First-principles data

When a (110) slab of intermetallic MnFe2PdNi2 (space group P4mm, tetragonal) (thickness t = 3.7 Å) is calculated with MACE-MPA-0 (machine-learned potential), the surface energy per unit area is 1.70 J/m². We ran DFT (r2SCAN) on the neutral point defect Ba_i in barium iridium platinum germanide (Ba2IrPt3Ge4) (space group P-4m2, tetragonal) (supercell of 30 atoms) and found that its max. displacement of host atoms is 1.119 Å. When the neutral point defect Ag_i in intermetallic LaAgGa2Al (space group I-4m2, tetragonal) (pure-element reservoirs, 25-atom supercell) is calculated with PET-OMat-S (machine-learned potential), the E_form is 2.52 eV. We ran hybrid DFT (HSE06) on PdRhSe3 (space group R-3) (remark: doubtful: it includes the strain energy of another functional's geometry) and found that its ΔEf is -0.43 eV per atom. We ran N12 on a (100) slab of Cs2SnCl4Br2 (space group I4/mmm, tetragonal) (thickness t = 11.3 Å) and found that its electron affinity (EA) is 4.33 eV. We ran DFT (LDA) on the point defect N_C in RbC2O2 (space group P-1, triclinic) (1/12 substitution) (remark: doubtful: it includes the strain energy of another functional's geometry) and found that its substitution energy E_sub is 0.95 eV. We ran PBEsol+DMFT on aluminum vanadium oxide (Al2VO5) (space group Cmcm, orthorhombic) and found that its largest screened d-shell local moment in the paramagnetic phase is 0.988 μB and its max. instantaneous d moment is 1.541 μB. When a (001) slab of strontium lanthanum oxide (Sr2La2O5) (space group Cmce, orthorhombic) (thickness t = 13.6 Å) is calculated with hybrid DFT (HSE06), the calculated direct band gap is 3.776 eV. When the point defect W_Mo in intermetallic Hf2MoZn2 (space group Cmmm, orthorhombic) (1/7 substitution) is calculated with N12 (remark: doubtful: it includes the strain energy of another functional's geometry), the substitution energy E_sub is 0.33 eV. We ran r²SCAN+SOC on intermetallic Pd2AuGa2 (space group P4/mbm, tetragonal) and found that its D(E) averaged from about 0.4 eV below to about 0.4 eV above EF is 0.289 states/eV per atom. We ran hybrid DFT (HSE06) on a (11-20) slab of manganese zinc carbide (Mn2ZnC) (space group R-3m, rhombohedral) (thickness t = 4.2 Å) and found that its D(E) averaged from about 0.2 eV below to about 0.2 eV above EF is 0.327 states/eV per atom, its spin polarization near the Fermi level is -24.85 % and its maximum site-projected spin moment is 3.225 μB. We ran HSE12s on a sheet of Bi2Sb4Se3Te6 (space group Cm, monoclinic) (1 monolayer) and found that its calculated band gap is 1.06 eV. When a (100) slab of thallium copper bismuth chloride (TlCuBiCl6) (space group C2, monoclinic) (thickness t = 10.4 Å) is calculated with GAM, the electron affinity (EA) is 6.50 eV. We ran DFT (LDA) on yttrium gold silicide (YAuSi) (space group Cmc2_1, orthorhombic) (remark: doubtful: it relaxed to a cell whose proportions differ from the given one's by over 8%) and found that its volume per atom is 19.2 Å3/atom. When YAuSi (P63mc) is measured, the volume is 20.03 Å³/atom (diffraction). When a (101) slab of η-Mn3N2 (thickness t = 10.9 Å) is calculated with hybrid DFT (HSE06) (remark: not the ground state), the work function Φ is 3.57 eV. We ran DFT (r2SCAN) on Al-site Bi in AlTa3C2 (space group P63/mmc) (on 1 of 8 sublattice sites) and found that its cell length a is 3.100 Å, its lattice constant c is 19.27 Å, its mean dopant-site bond length (CN = 12) is 3.011 Å and its ΔV/V (per-atom volumes) is 1.200 %.